Formula & Space group & System & Theory & Remark & Result & expt. \\
\hline
cubic pyrochlore Sc2Ge2O7 & - & (100)-oriented surface & HSE06, as a correction to r2SCAN+rVV10 & a learned potential puts a cut that couldn't be used 0.37 J/m² lower & ionisation energy by HSE06 8.65 eV; electron affinity by HSE06 3.02 eV & - \\
TmCoO3 (thulium cobalt oxide) & Pnma, orthorhombic & (121)-oriented surface & HSE06, as a correction to r2SCAN+rVV10 & 4f levels left out & ionisation energy by HSE06 7.76 eV; electron affinity by HSE06 at the most stable face 4.52 eV & - \\
K2PtTe2 (potassium platinum telluride) & Immm, orthorhombic & (011)-oriented surface & HSE06, as a correction to r2SCAN+rVV10 & - & ionisation energy by HSE06 3.88 eV; electron affinity by HSE06 at the most stable face 2.36 eV & - \\
beta-Ga2Se3 & Cc & (010) surface, atoms: as cut & HSE06, as a correction to r2SCAN+rVV10 & - & ionisation energy by HSE06 5.69 eV; electron affinity by HSE06 3.75 eV & - \\
AgV3O8 (silver vanadium oxide) & C2/m, monoclinic & (001)-oriented surface & HSE06, as a correction to r2SCAN+rVV10 & about 1.4 eV more on a face of like energy & ionisation energy by HSE06 6.43 eV; electron affinity by HSE06 at the most stable face 5.30 eV & - \\
Cd4 O1 S3 & Pmn2_1, orthorhombic & (120)-oriented surface & HSE06, as a correction to r2SCAN+rVV10 & - & ionisation energy by HSE06 6.71 eV; electron affinity by HSE06 4.87 eV & - \\
sphalerite ZnTe & - & (110)-oriented surface & HSE06, as a correction to r2SCAN+rVV10 & - & ionisation energy by HSE06 5.63 eV; electron affinity by HSE06 3.31 eV & ionisation energy = 5.76 eV ((110) face); ZnTe (zincblende, F-43m): electron affinity = 3.53 eV (300 K) \\
matlockite-type SrBrF & - & (001)-oriented surface & HSE06, as a correction to r2SCAN+rVV10 & - & ionisation energy by HSE06 8.15 eV; electron affinity by HSE06 at the most stable face 1.78 eV & - \\
ilmenite MgSnO3 & - & (11-20)-oriented surface, against: InP & HSE06, as a correction to r2SCAN & - & ionisation energy by HSE06 8.97 eV; electron affinity by HSE06 4.46 eV & - \\
Ba1 Ga2 Ge1 Se6 & P1, triclinic & (010)-oriented surface & HSE06, as a correction to r2SCAN+rVV10 & from the mean of two faces 1.1 eV apart & ionisation energy by HSE06 6.29 eV; electron affinity by HSE06 3.51 eV & - \\
Co3 F4 O2 & P2_1/c, monoclinic & (100)-oriented surface & HSE06, as a correction to r2SCAN+rVV10 & - & ionisation energy by HSE06 7.63 eV; electron affinity by HSE06 at the most stable face 5.37 eV & - \\
B2 Ni1 O6 Zr1 & R-3, rhombohedral & (01-12)-oriented surface, against: GaAs & HSE06, as a correction to r2SCAN+U & about 1.9 eV less on a face of like energy & ionisation energy by HSE06 8.77 eV; electron affinity by HSE06 3.60 eV & - \\
Zn2TaN3 (zinc tantalum nitride) & Cmc2_1, orthorhombic & (100)-oriented surface & HSE06, as a correction to r2SCAN+rVV10 & - & ionisation energy by HSE06 6.33 eV; electron affinity by HSE06 2.84 eV & - \\
zinc-blende AlN & - & (110)-oriented surface & HSE06, as a correction to r2SCAN+rVV10 & - & ionisation energy by HSE06 6.88 eV; electron affinity by HSE06 at the most stable face 2.32 eV & AlN (P63mc): ionisation energy = 9.5 eV (air-exposed epitaxial film, unchanged after sputter and anneal, synchrotron ARUPS); AlN (wurtzite, P63mc): electron affinity = 1.9 eV (298 K) \\
Sb1 Se2 & C2/m, monoclinic & (001)-oriented surface & HSE06, as a correction to r2SCAN+rVV10 & - & ionisation energy by HSE06 5.07 eV; electron affinity by HSE06 3.88 eV & - \\
Li2ThTe3 & C2/m & (001) surface & HSE06, as a correction to r2SCAN+rVV10 & - & ionisation energy by HSE06 4.90 eV; electron affinity by HSE06 3.05 eV & - \\
KLaW2O8 (potassium lanthanum tungsten oxide) & C2/m, monoclinic & (110)-oriented surface & HSE06, with the vacuum from r2SCAN+rVV10 & - & ionisation energy by HSE06 7.22 eV; electron affinity by HSE06 at the most stable face 1.97 eV & - \\
stannite Cu2CdSiTe4 & I-42m & (102) surface, against: water & HSE06, as a correction to r2SCAN+rVV10 & - & ionisation energy by HSE06 5.31 eV; electron affinity by HSE06 4.02 eV & - \\
Zn3Ta2O8 (zinc tantalum oxide) & C2/c, monoclinic & (110)-oriented surface & HSE06, as a correction to r2SCAN+rVV10 & - & ionisation energy by HSE06 8.51 eV; electron affinity by HSE06 at the most stable face 3.01 eV & - \\
Sm2MnTiO6 (samarium manganese titanium oxide) & P2_1/c, monoclinic & (010)-oriented surface & HSE06, as a correction to r2SCAN+U+rVV10 & 4f levels left out & ionisation energy by HSE06 5.40 eV; electron affinity by HSE06 at the most stable face 2.35 eV & - \\
K2SnTe2 (potassium tin telluride) & Cmc2_1, orthorhombic & (010)-oriented surface & HSE06, as a correction to r2SCAN+rVV10 & - & ionisation energy by HSE06 4.18 eV; electron affinity by HSE06 at the most stable face 2.45 eV & - \\
MgZrO3 & R-3 & (0001) surface & HSE06, as a correction to r2SCAN+rVV10 & about 1.3 eV more on a face of like energy & ionisation energy by HSE06 6.79 eV; electron affinity by HSE06 at the most stable face 0.57 eV & - \\
zinc-blende GeSi & - & (110)-oriented surface & HSE06, as a correction to r2SCAN & - & ionisation energy by HSE06 5.12 eV; electron affinity by HSE06 4.03 eV & - \\
Hg5Br2 (mercury bromide) & C2/c, monoclinic & (20-1)-oriented surface & HSE06, as a correction to r2SCAN+rVV10 & - & ionisation energy by HSE06 5.29 eV; electron affinity by HSE06 4.31 eV & - \\